Calculated properties

vdW-DF3-opt2 gives Heusler Mn₂VAl a volume of 12.0 Å³ per atom.
In the lab, SiP (Cmc21) shows a volume of 20.64 Å³/atom (293 K, diffraction). r2SCAN gives orthorhombic SiP a volume of 21.8 Å³ per atom.
In the lab, CrSb2 (Pnnm) shows a volume of 22.59 Å³/atom (diffraction). optB86b-vdW predicts that CrSb₂ (No. 58) has a volume of 22.6 Å³ per atom.
When TiPt (Pm-3m) is measured, the volume is 16.26 Å³/atom (diffraction). PBE predicts that α-TiPt has a volume of 15.7 Å³ per atom.
rVV10 predicts that LiLuF4 (I41/a) has a volume of 11.8 Å³ per atom.
Experiment gives ScPt (Pm-3m) a volume of 17.48 Å³/atom (diffraction). SCAN gives CsCl-type ScPt a volume of 17.4 Å³ per atom.
Experimentally, Zr (P63/mmc) has a volume of 23.28 Å³/atom (diffraction). MS2 predicts that hexagonal close-packed Zr has a volume of 23.2 Å³ per atom.
Experiment gives Y3Ga5O12 (Ia-3d) a volume of 11.55 Å³/atom (diffraction). PBEsol predicts that YGG (Y₃Ga₅O₁₂) has a volume of 11.5 Å³ per atom.
When Ba2NiWO6 (Fm-3m) is measured, the volume is 13.11 Å³/atom (diffraction). r²SCAN+D3 gives Ba₂NiWO₆ (No. 225) a volume of 13.0 Å³ per atom.
LDA predicts that ThMn12-type TiBe₁₂ has a volume of 8.2 Å³ per atom.
As measured, CdCO3 (R-3c) has a volume of 11.39 Å³/atom (diffraction). revTPSS gives otavite (CdCO₃) (No. 167) a volume of 11.7 Å³ per atom.
As measured, Ti3SiC2 (P63/mmc) has a volume of 11.89 Å³/atom (diffraction). vdW-DF-cx predicts that Ti₃SiC₂ (No. 194) has a volume of 11.8 Å³ per atom.
Experiment gives Nb3Se5Cl7 (P21/m) a volume of 24.81 Å³/atom (diffraction). PBE0 predicts that Nb₃Se₅Cl₇ (No. 11) (remark: it relaxed far from the starting structure) has a volume of 31.2 Å³ per atom.
Experiment gives TiPd (Pm-3m) a volume of 16.08 Å³/atom (diffraction). revTPSS predicts that α-TiPd has a volume of 15.2 Å³ per atom.
In experiments on LuRh2 (Fd-3m), the volume is 17.04 Å³/atom (diffraction). r2SCAN gives C15 LuRh₂ a volume of 17.1 Å³ per atom.
In experiments on CeAl2 (Fd-3m), the volume is 21.74 Å³/atom (diffraction). PBE+D3 gives cubic Laves phase CeAl₂ a volume of 20.1 Å³ per atom.
In experiments on Zn2MoO4(SeO3) (P21), the volume is 13.87 Å³/atom (293 K, diffraction). MS2 gives Zn₂MoO₄(SeO₃) (No. 4) a volume of 13.9 Å³ per atom.
B3LYP predicts that rhombohedral CsGeCl₃ (No. 160) (remark: it relaxed far from the starting structure) has a volume of 38.3 Å³ per atom.
In experiments on Ba3Tb2P4S16 (Pbcn), the volume is 24.74 Å³/atom (293 K, diffraction). optB86b-vdW predicts that Ba3Tb2P4S16 (Pbcn) has a volume of 24.6 Å³ per atom.
As measured, Th3N4 (R-3m) has a volume of 16.96 Å³/atom (diffraction). r2SCAN gives Th₃N₄ (No. 166) a volume of 17.0 Å³ per atom.
In the lab, Bi4Si3O12 (I-43d) shows a volume of 14.28 Å³/atom (diffraction). revTPSS predicts that Bi4Si3O12 (I-43d) has a volume of 14.4 Å³ per atom.
As measured, Na5Al3F14 (P4/mnc) has a volume of 11.63 Å³/atom (diffraction). MACE-MPA-0 (a learned potential that was trained on PBE), at its own relaxed structure and not DFT's gives chiolite (Na₅Al₃F₁₄) a volume of 12.3 Å³ per atom.
When Zr5Pb3 (P63/mcm) is measured, the volume is 23.04 Å³/atom (diffraction). revPBE gives Zr₅Pb₃ (No. 193) a volume of 24.2 Å³ per atom.
Experiment gives CdSb (Pbca) a volume of 28.46 Å³/atom (diffraction). PET-OMat (a learned potential that was trained on PBE), at its own relaxed structure and not DFT's predicts that CdSb (No. 61) has a volume of 30.2 Å³ per atom.